- CdZnBa2 (P4/mmm, no. 123): WC formation energy from the elements -0.23 eV per atom
- GaMgAsO (Pca21, no. 29): DFT (PBEsol) (remark: doubtful) ε_s 14.2
- LaMnCoP2 (I-4m2): HSE06 hybrid DFT calculated band gap E_g 0.00 eV
- Ga2PdSc3 (P4/mmm, no. 123): PBEsol+DMFT largest persistent d-electron local moment in the paramagnet 0.024 μ_B, largest instantaneous d-shell moment m_inst 0.772 μ_B, m*/m_band 1.004
- InGaAsSb (P21/m): DFT (PBEsol) frequency of the lowest Γ-point optical mode (negative values denote imaginary frequencies) 16.92 1/cm
- PtMn (P4/mmm), -1.6% uniaxial strain along [001]: HSE06 hybrid DFT magnetization M 0.00 μ_B/atom
- ZrRuNiSi2 (I-4m2): r2SCAN-L density of electronic states g(E) within roughly 0.2 eV on either side of the Fermi level 0.481 states/eV per atom
- GaInAl2PSb3 (Amm2, no. 38): MACE-MPA-0 (machine-learned potential) Voigt–Reuss–Hill shear modulus 22.40 GPa, Hill-averaged Young's modulus 58.39 GPa, maximum zone-centre vibrational frequency of the computational cell 359.3 1/cm, ΔH_mix relative to In3GaPSb3 (Amm2) and Al3GaPSb3 (Amm2) 18.51 meV per atom, ν_H 0.303, calculated Vickers hardness (empirical relation) 3.382 GPa
- rhodium trifluoride (RhF3) (R-3c, no. 167): DFT (PBEsol) formation energy from the elements -1.53 eV per atom; vs observed: formation enthalpy = -143.6 kcal/mol (298 K)
- AlBiPAs (P-4m2, no. 115): HSE06 hybrid DFT calculated band gap E_g 0.00 eV
- AgPd6Pt (Fm-3m, no. 225): HSE06 hybrid DFT (remark: without LO-TO splitting) highest optical phonon frequency at Γ 228 1/cm
- Nb2Pd3 (Immm), -3% uniaxial strain along [010]: HSE06 hybrid DFT V/N 15.6 Å3/atom
- W3TiS6Te2 (P3m1, no. 156): DFT-LDA density of electronic states g(E) within roughly 0.4 eV on either side of the Fermi level 0.174 states/eV per atom
- zinc indium selenide (ZnIn2Se4) (P-42m, no. 111), under biaxial strain of -1% in the (001) plane: GW (G0W0 from r2SCAN) calculated minimum direct band gap 2.065 eV; vs observed: unstrained ZnIn2Se4 (alloy, I-42m): smallest direct gap = 1.82 eV
- Hg2Sn2BiAs3 (C2): HSE06 hybrid DFT (remark: doubtful: it includes the strain energy of another functional's geometry) formation energy from the elements -0.02 eV per atom
- double perovskite La2MgGeO6, ε_[11-20] = +3%, uniaxial: DFT (PBEsol) frequency of the lowest Γ-point optical mode (negative values denote imaginary frequencies) 41.60 1/cm, average ε_∞ 4.782, static refractive index n(0) averaged over directions 2.187
- SrNi2Si2 (I4/mmm), -3.6% biaxial strain in the (001) plane: optB88-vdW density of electronic states g(E) within roughly 0.2 eV on either side of the Fermi level 0.596 states/eV per atom, ΔE vs. the undeformed cell 20.93 meV per atom, average in-plane stress (tensile positive) -5.502 GPa
- In6ZrLi (P4/mmm, no. 123): optB88-vdW density of electronic states g(E) within roughly 0.2 eV on either side of the Fermi level 0.423 states/eV per atom
- TaPd5 (Cmmm), +2.4% biaxial strain in the (010) plane: DFT (PBEsol) frequency of the lowest Γ-point optical mode (negative values denote imaginary frequencies) 92.86 1/cm
- InKRb2Br4 (P2/m, no. 10), ε_[001] = -1%, uniaxial: DFT (PBEsol) (remark: without LO-TO splitting) highest optical phonon frequency at Γ 119 1/cm
- B20 AlPd: optB88-vdW V/N 14.8 Å3/atom
- WSeTe (Pm, no. 6): HSE06+D3(BJ) calculated minimum direct band gap 1.623 eV
- PtSi3C3Sn (Pm, no. 6): r2SCAN meta-GGA formation energy from the elements 0.12 eV per atom
- Zr3Pt2LiZn3 (P-62m), on the lattice of Zr3Pt2PdZn3: HISS density of electronic states g(E) within roughly 0.2 eV on either side of the Fermi level 0.399 states/eV per atom